First-principles data

formula; symmetry; method; result; lab value
cubic Lu2O3; Ia-3, cubic; rVV10; theoretical band-gap energy 3.29 eV; band gap = 5.5 eV (optical edge)
orthorhombic PbVO5SeF; Pbca, orthorhombic; vdW-DF3-opt2; theoretical minimum vertical gap between the valence and conduction bands 2.66 eV; -